Computed values

crystal, space group, system, measured, theory, volume [Å³/atom]
CuAu-ordered Al0.5Ga0.5N, -, "(001) biaxial strain, ε = -1%", -, DFT-LDA, 10.8
AuInMn3O8, Cm, -, -, SevenNet-0 (machine-learned potential), 11.8
KMnFeF6, C2/c, -, -, PBE+U, 16.8
VTiHf2O8, "Cmm2, #35", -, -, DFT (PBEsol), 11.2
Ti2SiGeO8, "Immm, #71", "(001) biaxial strain, ε = +1.5%", -, rigid-ion Morse (force field), 9.9
Mn2CaAs2, "P-3m1, #164", "(0001) biaxial strain, ε = -1%", -, DFT (PBE), 20.6
LuCsS2, "R-3m, #166", -, -, revTPSS, 25.5
ZnMgGe2Sb4, "I-4, #82", -, -, MACE-MPA-0 (machine-learned potential), 30.8
CdSnSSe, "P-6m2, #187", at p = 4 GPa, -, rev-vdW-DF2, 24.1
SnMgAu2La2, "P3m1, #156", -, -, SCAN, 26.0
BN, Fmm2, +2.4% uniaxial strain along [100], unstrained BN (F-43m): volume = 5.91 Å³/atom (diffraction), DFT-LDA, 9.0
Sn8CoY2, "P4/mmm, #123", -, -, r2SCAN+rVV10, 23.8
Al2YLaO6, "I-42m, #121", "(001) biaxial strain, ε = +1.6%", -, DFT (PBEsol), 10.6
ZrHfPb2O6, "Pmm2, #25", -, -, DFT (PBE), 14.7
CdSiAsCl, "P3m1, #156", at p = 4 GPa, -, vdW-DF-C09, 23.2
ordered Mg0.5Zn0.5O, "Cm, #8", "Cm-ordered, unlike-pair fraction 44%", -, DFT (PBEsol), 11.9
GaIn3Se3S, "P3m1, #156", "(0001) biaxial strain, ε = +1.6%", -, PET-OMAD-S+D3(BJ) (machine-learned potential), 25.9
BaNa4N2, "I41/amd, #141", at p = 6 GPa, -, DFT (PBEsol), 18.9
diamond cubic Si, Fd-3m, -, volume = 20.02 Å³/atom (diffraction), DFT (PBE), 20.4
ordered CdSe0.5Te0.5, "P3m1, #156", -, -, PET-OMat-S (machine-learned potential), 33.1
NiNd2O4, "Fmmm, #69", at p = 10 GPa, NiNd2O4 (Cmce) at ambient pressure: volume = 13.00 Å³/atom (diffraction), rigid-ion Morse (force field), 12.6
Cs2Co3SnF12, R-3m, -, -, PBE+U, 17.5
SnLi8O6, "P63cm, #185", -, SnLi8O6 (R-3): volume = 8.77 Å³/atom (diffraction), PET-OMat-S (machine-learned potential), 10.2
Zn4HgSe4Te, "Imm2, #44", "(001) biaxial strain, ε = +1.2%", -, DFT (PBE), 26.3